HgCd2ZnSe4 (I-4) was studied in HSE06, where its theoretical least direct gap equals 1.24 eV. Within r2SCAN, the (101) surface of Sr2MgTeO6 (C2/m) is found to have a surface energy of 1.42 J/m2. Al3NbO6 (P63/mmc) was studied in r2SCAN+rVV10, where its theoretical Kane energy of the transition across the least direct gap equals 2.15 eV. Within r2SCAN, Be$_{2}$PN$_{3}$ (Cmc2$_{1}$, No. 36) (temperature: 300) is found to have a lattice thermal conductivity along c at 300 K by the Boltzmann equation in r2SCAN of 137.37 W/(m K). Within DD-r2SCANH with spin-orbit coupling, TlGa$_{2}$I$_{3}$ (P2$_{1}$/m, No. 11) is found to have an excess of the least direct gap over the band gap by DD-r2SCANH of 0.00 eV. Within r2SCAN, LuInO$_{3}$ (0001) (R$\bar{3}$, No. 148) is found to have a surface energy of 1.36 J/m2. half-Heusler ZrNiGe (F$\bar{4}$3m, No. 216) was studied in r2SCAN, where its density equals 7.36 g/cm³, its energy above competing phases equals -96 meV/atom and its cohesive energy equals 5.60 eV/atom. Within r2SCAN, Sc2HgSe4 (Fd-3m, cubic) is found to have a theoretical least direct gap of 0.09 eV and a theoretical band gap with spin-orbit coupling of 0.00 eV. Within Ziman's formula (on r2SCAN's electron-phonon coupling, with PBEsol's spin-orbit correction), CaPt2AuO6 (Cmmm) is found to have a rise of the phonon-limited resistivity with temperature at 300 K in r2SCAN, with any correction for spin-orbit coupling of 0.403 % per K. Sr$_{2}$LaNbN$_{4}$ (P$\bar{4}$2$_{1}$c, No. 114) was studied in an independent-particle absorption spectrum (r2SCAN, shifted to HSE06's gap), where its theoretical height of the onset of absorption above the band gap equals 0.08 eV, its birefringence at 589 nm equals 0.269 and its refractive index at 589 nm equals 2.73. Within r2SCAN+rVV10, Ni$_{3}$GaTe$_{2}$ (P6$_{3}$/mmc, No. 194) is found to have a shear modulus of 49 GPa and a Young's modulus of 130 GPa. In the lab, Li2O2 (P63/mmc) shows an optical gap of 3.0 eV (powder, 295 K, UV/Vis diffuse reflectance). Within HSE06, hexagonal dilithium peroxide is found to have a theoretical band gap of 4.40 eV. Within r2SCAN, the (310) surface of ScZr4Os5 (C2/m) is found to have a work function of 3.88 eV. Measurements on Cu3Sn (Pmmn) find a linear thermal expansion coefficient of 19 10⁻⁶/K (orthorhombic Cu3Ti type). Cu3Ti-type Cu$_{3}$Sn was studied in r2SCAN, where its mean linear thermal expansion at 300 K in the full quasi-harmonic approximation by r2SCAN equals 22.6 10⁻⁶/K, its share of the positive part of the expansion at 300 K that modes with a negative Grüneisen parameter cancel, by r2SCAN equals 0.00 % and its product of Young's modulus and the square of r2SCAN's mean linear expansion at 300 K equals 45.0 J/(m³ K²). Sc8MoB12O3 (P-3m1) was studied in r2SCAN, where its energy of formation equals -1.45 eV/atom. LiTiPtIn (F-43m) was studied in r2SCAN, where its volume equals 15.8 Å³/atom. Within HSE06, Mg$_{2}$Ge$_{3}$O$_{8}$ (C2/m, No. 12) (temperature: 300) is found to have a lattice thermal conductivity in its best direction at 300 K by the Boltzmann equation in HSE06 of 24.08 W/(m K), a mean lattice thermal conductivity with one isotope of each element at 300 K by the Boltzmann equation in HSE06 of 19.17 W/(m K), a share of the heat-carrying phonons' scattering that is by four-phonon collisions at 300 K by the Boltzmann equation in HSE06 of 3.0 %, a free path beyond which half of the heat is carried at 300 K by the Boltzmann equation in HSE06 of 84.2 nm, a lattice thermal conductivity along a at 300 K by the Boltzmann equation in HSE06 of 14.34 W/(m K) and a lattice thermal conductivity along b at 300 K by the Boltzmann equation in HSE06 of 18.10 W/(m K). Within r2SCAN, Sc$_{3}$B$_{4}$O (0001) (R$\bar{3}$m, No. 166) is found to have a work function of 4.14 eV. Within r2SCAN, Pd$_{2}$AgHg (101) (P4/mmm, No. 123) is found to have a work function of 4.55 eV. Within a learned potential, harmonic, on a structure that the potential relaxed and DFT didn't, Sr$_{2}$LaAuO$_{6}$ (P2$_{1}$/c, No. 14) (element: Au) is found to have a lowest optical phonon at Γ (negative if imaginary) by a learned potential of 73 cm⁻¹, a highest phonon at Γ without the LO shift by a learned potential of 683 cm⁻¹, a lowest phonon among the waves that double the cell (negative if imaginary) by a learned potential of 36 cm⁻¹, a most imaginary phonon (negative, or 0 if there is none) by a learned potential of 0 cm⁻¹, a top of the phonon spectrum by a learned potential of 717 cm⁻¹ and a mean phonon frequency by a learned potential of 299 cm⁻¹. Within r2SCAN, Li$_{2}$Ba$_{3}$Fe$_{4}$As$_{6}$ (Fmmm, No. 69) (wavelength: 5000, thickness: 10) is found to have a reflectance at 5000 nm of 33 %, a plasmonic quality −ε1/ε2 at 5000 nm of 0.00, a lightness L* of 69, a redness a* of 2, a yellowness b* of -1 and a chroma C* of 2. Within HSE06, CaSb$_{2}$S$_{4}$ (C2/m, No. 12) is found to have a theoretical band gap of 1.72 eV. Within r2SCAN+rVV10, TlBi$_{2}$Te$_{3}$ (P$\bar{3}$m1, No. 164) is found to have a volume of 34.0 Å³/atom. Within r2SCAN+rVV10, Cs$_{2}$SnTe$_{3}$ (Pbca, No. 61) is found to have a volume of 47.3 Å³/atom. Within r2SCAN, Cd$_{3}$Sb$_{2}$O$_{8}$ (I4$_{1}$/a, No. 88) (temperature: 300) is found to have a lattice thermal conductivity in its best direction at 300 K by the Boltzmann equation in r2SCAN of 1.94 W/(m K), a mean lattice thermal conductivity with one isotope of each element at 300 K by the Boltzmann equation in r2SCAN of 1.76 W/(m K), a share of the heat-carrying phonons' scattering that is by four-phonon collisions at 300 K by the Boltzmann equation in r2SCAN of 11.7 %, a free path beyond which half of the heat is carried at 300 K by the Boltzmann equation in r2SCAN of 32.4 nm, a lattice thermal conductivity along a at 300 K by the Boltzmann equation in r2SCAN of 1.67 W/(m K) and a lattice thermal conductivity along b at 300 K by the Boltzmann equation in r2SCAN of 1.67 W/(m K). HoNbO$_{3}$ (Ima2, No. 46) was studied in r2SCAN (remark: 4f moments left out), where its net moment equals 0.00 μB/atom. MgP$_{2}$ (Pna2$_{1}$, No. 33) was studied in TASK, where its theoretical excess of the least direct gap over the band gap in TASK equals 0.19 eV. BiCuSn$_{2}$Se$_{4}$ (R3m, No. 160) was studied in r2SCAN, where its net moment equals 0.00 μB/atom. Within r2SCAN+rVV10, Hg$_{8}$Mo$_{3}$O$_{13}$ (P2/c, No. 13) is found to have a lowest optical vibration at Γ of 13 cm⁻¹ and a highest vibration at Γ, with the longitudinal shift of 926 cm⁻¹. Within r2SCAN, LiHoMgWN$_{4}$ (Pc, No. 7) is found to have a volume of 13.5 Å³/atom. Within HSE06+D3, phosphorus(III) fluoride (Pa$\bar{3}$, No. 205) is found to have a net moment of 0.00 μB/atom. Within at 0 K, r2SCAN+rVV10, Ba3SnS4 (R3m) is found to have a largest clamped Pockels coefficient r of 3.39 pm/V, a clamped n³r in the best direction of 42.1 pm/V and a largest clamped n³r over the permittivity along the field of 3.26 pm/V.